Calculated properties

A15 Ti3Ir (Pm-3n, No. 223) by LDA -> electronic density of states near the Fermi level (within about 0.2 eV) 1.325 states/eV per atom
MoReTe4, sheet by revPBE -> electronic density of states near the Fermi level (within about 0.2 eV) 0.357 states/eV per atom
IrMnO4 (Cmmm, No. 65) by WC (remark: not the ground state) -> electronic density of states near the Fermi level (within about 0.2 eV) 0.516 states/eV per atom, spin polarisation in the vicinity of the Fermi level 27.11 %, highest spin moment of any atom 2.196 μB
Y2AgGa (P4/mmm, No. 123), P = 3 GPa by PBE -> electronic density of states near the Fermi level (within about 0.2 eV) 0.664 states/eV per atom, Fermi-surface average of v_F 3.427 10⁵ m/s
TaW2 (Fmmm, No. 69), (001) biaxial strain, ε = -0.75% by LDA -> electronic density of states near the Fermi level (within about 0.2 eV) 0.423 states/eV per atom, Fermi-surface average of v_F 8.446 10⁵ m/s, ΔE vs. the undeformed cell 2.598 meV per atom, mean in-plane stress (negative in compression) -3.563 GPa
CuMg4As3 (P-6m2, No. 187) by PBEsol -> electronic density of states near the Fermi level (within about 0.2 eV) 0.171 states/eV per atom
ScTaGe4 (F222), +1.6% uniaxial strain along [100] by PBE -> electronic density of states near the Fermi level (within about 0.2 eV) 0.353 states/eV per atom, ΔE vs. the undeformed cell 2.663 meV per atom, uniaxial tensile stress (negative in compression) 3.057 GPa
ordered MoS1.5Se0.5, sheet, fixed Sn2S3Se cell by PBEsol (remark: doubtful) -> electronic density of states near the Fermi level (within about 0.2 eV) 0.497 states/eV per atom
Ba2NbSnO6 (P4/mmm, No. 123), biaxially strained by +1.6% in the (110) plane, cell otherwise fixed by revTPSS -> electronic density of states near the Fermi level (within about 0.2 eV) 0.108 states/eV per atom
Fe2RhPd3Ni2 (Pmmm, No. 47) by PBEsol -> electronic density of states near the Fermi level (within about 0.2 eV) 0.753 states/eV per atom, spin polarisation in the vicinity of the Fermi level -37.66 %, highest spin moment of any atom 3.085 μB
AuBiTe2 (P3m1) by RPBE -> electronic density of states near the Fermi level (within about 0.2 eV) 0.275 states/eV per atom, Fermi-surface average of v_F 4.418 10⁵ m/s
PaIr3 (Pm-3m, No. 221), (001) biaxial strain, ε = -2.4% by r2SCAN -> electronic density of states near the Fermi level (within about 0.2 eV) 0.441 states/eV per atom, Fermi-surface average of v_F 6.644 10⁵ m/s, ΔE vs. the undeformed cell 30.24 meV per atom, mean in-plane stress (negative in compression) -12.55 GPa
SrCaHfIrO6 (I-4) by r2SCAN -> electronic density of states near the Fermi level (within about 0.2 eV) 0.339 states/eV per atom, spin polarisation in the vicinity of the Fermi level -90.57 %, highest spin moment of any atom 0.623 μB
TiNbRu4Al2 (P4/mmm, No. 123), (001) biaxial strain, ε = -2% by WC -> electronic density of states near the Fermi level (within about 0.2 eV) 0.580 states/eV per atom
Ag2Cu2Al (Immm) by PBEsol -> electronic density of states near the Fermi level (within about 0.2 eV) 0.279 states/eV per atom
W3TaSi5 (Cm, No. 8) by r²SCAN+rVV10 -> electronic density of states near the Fermi level (within about 0.2 eV) 0.347 states/eV per atom
antiperovskite Cr3GaN (Pm-3m), -1.2% biaxial strain in the (001) plane by PBE -> electronic density of states near the Fermi level (within about 0.2 eV) 1.018 states/eV per atom, ΔE vs. the undeformed cell 5.760 meV per atom, mean in-plane stress (negative in compression) -6.896 GPa
HfNbS4, sheet, under an in-plane biaxial strain of +1% by LDA -> electronic density of states near the Fermi level (within about 0.2 eV) 0.443 states/eV per atom
Ti3VSi4 (Pmmm, No. 47) by PBEsol -> electronic density of states near the Fermi level (within about 0.2 eV) 0.629 states/eV per atom
Ge3Sn2C3 (P3m1, No. 156), +1.2% [0001] uniaxial strain by LDA -> electronic density of states near the Fermi level (within about 0.2 eV) 0.319 states/eV per atom
VNb2TaSi4 (Pmm2, No. 25) by PBE -> electronic density of states near the Fermi level (within about 0.2 eV) 0.439 states/eV per atom
SnWSe4 (P2/m) by rev-vdW-DF2 -> electronic density of states near the Fermi level (within about 0.2 eV) 0.393 states/eV per atom
BaMoSb2 (I4/mmm) by r2SCAN (remark: doubtful) -> electronic density of states near the Fermi level (within about 0.2 eV) 0.416 states/eV per atom
ordered NiGe0.5Si0.5 (Pmc21, No. 26), -1% [010] uniaxial strain by PBEsol -> electronic density of states near the Fermi level (within about 0.2 eV) 0.265 states/eV per atom, ΔE vs. the undeformed cell 0.473 meV per atom, uniaxial tensile stress (negative in compression) -1.137 GPa
CoNi2Cu (P2/m), -3.6% biaxial strain in the (010) plane, other dimensions held by PBEsol -> electronic density of states near the Fermi level (within about 0.2 eV) 1.213 states/eV per atom, Fermi-surface average of v_F 2.497 10⁵ m/s, spin polarisation in the vicinity of the Fermi level -71.34 %, highest spin moment of any atom 1.623 μB, ΔE vs. the undeformed cell 52.52 meV per atom
HfNb2TiC4 (R3m) by optB88-vdW -> electronic density of states near the Fermi level (within about 0.2 eV) 0.316 states/eV per atom
B2 MgLi by r2SCAN -> electronic density of states near the Fermi level (within about 0.2 eV) 0.384 states/eV per atom, Fermi-surface average of v_F 9.622 10⁵ m/s
In3SbTe6 (R3m, No. 160) by PBE+D3(BJ) -> electronic density of states near the Fermi level (within about 0.2 eV) 0.281 states/eV per atom
ordered ZrMoTe1.5Se2.5, sheet by PW91 -> electronic density of states near the Fermi level (within about 0.2 eV) 0.758 states/eV per atom
MnRhNiSn (F-43m, No. 216), (111) biaxial strain, ε = +2% by PBEsol -> electronic density of states near the Fermi level (within about 0.2 eV) 0.756 states/eV per atom, Fermi-surface average of v_F 4.021 10⁵ m/s, spin polarisation in the vicinity of the Fermi level -31.41 %, highest spin moment of any atom 3.528 μB, ΔE vs. the undeformed cell 11.04 meV per atom, mean in-plane stress (negative in compression) 6.126 GPa
AgAl (P-6m2, No. 187), under uniaxial strain of +2.4% in the [0001] direction, other dimensions fixed by PBE -> electronic density of states near the Fermi level (within about 0.2 eV) 0.273 states/eV per atom, Fermi-surface average of v_F 9.800 10⁵ m/s, uniaxial tensile stress (negative in compression) 3.638 GPa
fcc Ni by WC -> electronic density of states near the Fermi level (within about 0.2 eV) 1.624 states/eV per atom, Fermi-surface average of v_F 2.904 10⁵ m/s, spin polarisation in the vicinity of the Fermi level -78.85 %, highest spin moment of any atom 0.637 μB; vs expt.: ordered moment = 0.6 μB (for Ni, reduced to saturation at 0 K)